DFT results

At the PBEsol level, the Gd-Sc-Pb compound GdScPb in I4/mmm shows a density of 8.452 g/cm³, an average nearest-neighbor distance ⟨d<sub>NN</sub>⟩ of 3.113 Å, an a-axis lattice constant of 4.436 Å, a length of lattice vector c of 16.35 Å and a mean distance between the lead site and the 9 closest atoms of 3.151 Å.
At the PBEsol level, molybdenum gold telluride (MoAu<sub>3</sub>Te<sub>4</sub>) in P-43m shows a magnetic moment of 0.11 μB per atom.
According to r2SCAN+D3(BJ), ruthenium oxide (RuO<sub>4</sub>) in C2/c (under 2 GPa pressure) has a theoretical E<sub>g</sub>^dir of 2.557 eV.
At the HSE12s level, Ga in Pa-3 (remark: doubtful) shows a density of states N(E) averaged over approximately E<sub>F</sub> ± 0.2 eV of 0.353 states/eV per atom.
At the HSE06 level, the Mn-Co-Pt-Cu compound Mn<sub>3</sub>Co<sub>2</sub>PtCu<sub>2</sub> in Fmm2 shows a theoretical E<sub>g</sub> of 0.00 eV.
At the r2SCAN level, In<sub>3</sub>B<sub>2</sub>As<sub>5</sub> in Imm2 shows a formation energy of -0.05 eV per atom.
According to rev-vdW-DF2, Zr2BC in Cmcm has a theoretical E<sub>g</sub> of 0.00 eV.
According to PBEsol, LaZn<sub>2</sub>GeC in Cmcm has a density of states N(E) averaged over approximately E<sub>F</sub> ± 0.2 eV of 0.410 states/eV per atom.
At the N12 level, aluminum titanium oxide (Al<sub>2</sub>Ti<sub>2</sub>O<sub>7</sub>) in Fd-3m shows a hole conductivity effective mass (directional harmonic mean) of 1.048 m_e.
At the r2SCAN level, Ta<sub>4</sub>SnC<sub>2</sub>Se in P-6m2 shows a mean atomic volume of 15.3 Å^3/atom.
According to TM, gamma-MgH<sub>2</sub> in Pbcn (+1.6% uniaxial deformation along [010]) has a hole conductivity effective mass (directional harmonic mean) of 1.268 m_e, a total energy per atom referenced to zero strain of 0.429 meV/atom and a stress along the uniaxial loading direction (positive for tension) of 1.131 GPa.
According to r2SCAN+SOC, Ba<sub>3</sub>NiN<sub>2</sub>O in P4/mmm has a magnetic moment of 0.29 μB per atom.
According to optB86b-vdW, zirconium cobalt germanide (ZrCo<sub>6</sub>Ge<sub>6</sub>) in P6/mmm has a density of states N(E) averaged over approximately E<sub>F</sub> ± 0.4 eV of 0.717 states/eV per atom.
At the PBEsol level, Ag<sub>2</sub>Al<sub>2</sub>STe<sub>3</sub> in P1 (P1 configuration, 50% heteroatomic pairs) shows a theoretical E<sub>g</sub> of 1.09 eV.
At the HLE17 level, Ta<sub>2</sub>V<sub>2</sub>Cr<sub>7</sub>FeMo<sub>4</sub> in I-42m (remark: doubtful) shows a density of states N(E) averaged over approximately E<sub>F</sub> ± 0.4 eV of 0.993 states/eV per atom, a spin polarisation in the vicinity of the Fermi level of 4.45 % and a maximum local spin moment of 3.751 μB.
According to PET-MAD-S 1.6 (machine-learned potential), In<sub>3</sub>Ga<sub>3</sub>AsN<sub>5</sub> in Pm has a bulk elastic modulus of 120 GPa.
According to r2SCAN, the Y-Co-Ni-Ga compound YCo<sub>2</sub>NiGa<sub>4</sub> in R-3m (-1.5% uniaxial deformation along [0001]) has an a-axis lattice constant of 4.029 Å, a length of lattice vector c of 25.12 Å, a density of 7.678 g/cm³, an average nearest-neighbor distance ⟨d<sub>NN</sub>⟩ of 2.481 Å, a shortest center-to-vertex distance in the Y coordination polyhedron of 2.924 Å and a maximum distance from Y to its first-shell neighbors of 2.924 Å.
According to HSE06+D3(BJ), C<sub>6</sub>H<sub>4</sub>BCl<sub>3</sub>N<sub>2</sub>Se in C2/m (under 1.5 GPa pressure) has a theoretical E<sub>g</sub>^dir of 2.300 eV.
According to HSE06, titanium nickel silicide (Ti<sub>2</sub>NiSi<sub>2</sub>) in P4/mbm (at the lattice parameters of Ti<sub>2</sub>IrSi<sub>2</sub>) has a theoretical E<sub>g</sub> of 0.00 eV.
In the lab, unstrained C4H8N10O8 (P-1) shows a volume of 9.79 Å³/atom (296 K, diffraction). According to PET-OMAD-S+D3(BJ) (machine-learned potential), C4H8N10O8 in P-1 (-1.5% biaxial strain in the (001) plane) has a mean atomic volume of 9.7 Å^3/atom.
At the PET-OMat-S (machine-learned potential) level, tungsten manganese arsenide (WMnAs) in P4/nmm (remark: not the ground state) shows a bulk elastic modulus of 112 GPa.
At the RPA@r2SCAN level, NaPtO<sub>6</sub>I in P312 (remark: doubtful: it includes the strain energy of another functional's geometry) shows a formation energy of -0.72 eV per atom.
At the PET-OMat-S (machine-learned potential) level, the Mo-Rh-Al compound MoRh<sub>2</sub>Al<sub>3</sub> in P4/mmm shows a bulk elastic modulus of 180 GPa.
According to r2SCAN, strontium nickel bromide (SrNiBr<sub>6</sub>) in R-3 has a bulk elastic modulus of 26 GPa.
According to AM05, silver copper chloride (AgCu<sub>2</sub>Cl<sub>4</sub>) in P-42m (under 4 GPa pressure) has a mean atomic volume of 20.5 Å^3/atom.
According to HSE06, calcium tantalum oxide (Ca<sub>2</sub>TaO<sub>4</sub>) in I4/mmm has a mean atomic volume of 13.5 Å^3/atom.
According to PET-OMat-S (machine-learned potential), the Sr-Al-Sn compound Sr<sub>3</sub>Al<sub>2</sub>Sn<sub>4</sub> in C2/m has a bulk elastic modulus of 34 GPa.
According to HSE06, In<sub>2</sub>Al<sub>5</sub>Sb<sub>6</sub>As in R3m ((0001) biaxial strain, ε = -4.5%) has a mean atomic volume of 28.0 Å^3/atom.
At the r2SCAN level, ScSiGeTaO<sub>8</sub> in I-4m2 ((001) biaxial strain, ε = +2.4%) shows a theoretical E<sub>g</sub> of 4.12 eV.
According to HSE12s, the Mg-Au compound Mg<sub>5</sub>Au<sub>3</sub> in Cmmm has a theoretical E<sub>g</sub> of 0.00 eV.
According to HSE06, the Sc-Hf-Sn compound ScHfSn in P4/nmm (remark: doubtful: it includes the strain energy of another functional's geometry) has a formation energy of -0.57 eV per atom.
At the rev-vdW-DF2 level, C<sub>7</sub>H<sub>8</sub>N<sub>4</sub>Te in P2<sub>1</sub> (remark: doubtful) shows a m<sub>e</sub>* of 4.61 m_e.